Zr2N2Se (P63/mmc): theory against experiment

Lattice constant c: calculated: HSE06 13.2 Å; r2SCAN 13.24 Å | measured: 13.164 Å
Lattice constant a: calculated: HSE06 3.638 Å; r2SCAN 3.654 Å | measured: 3.64 Å